GGA-PBEsol predicts that ZnInAlO4 [Imma] has a volume per atom of 11.1 Å³ per atom. GGA-PBEsol gives cinnabar (HgS) [P3221] a volume per atom of 23.0 Å³ per atom. Experiment gives HgS (P3221) a volume of 23.55 Å³/atom (diffraction). GGA-PBE gives hexagonal La2O3 a volume per atom of 16.8 Å³ per atom. As measured, La2O3 (Ia-3) has a volume of 18.62 Å³/atom (diffraction). r²SCAN gives CsBiMo2O8 [P-3m1] a volume per atom of 22.0 Å³ per atom. PET-OMAD-S (machine-learned potential) gives HfTiS4 [Pc] a volume per atom of 18.5 Å³ per atom. PET-OMat-S (machine-learned potential) predicts that SnSi3 [C2/m] has a volume per atom of 23.6 Å³ per atom. PET-MAD-S 1.6 (machine-learned potential) predicts that SiGe [Cmc21] has a volume per atom of 21.4 Å³ per atom. PET-MAD-S 1.6 (machine-learned potential) predicts that HfTa3 [Cmmm] has a volume per atom of 19.0 Å³ per atom.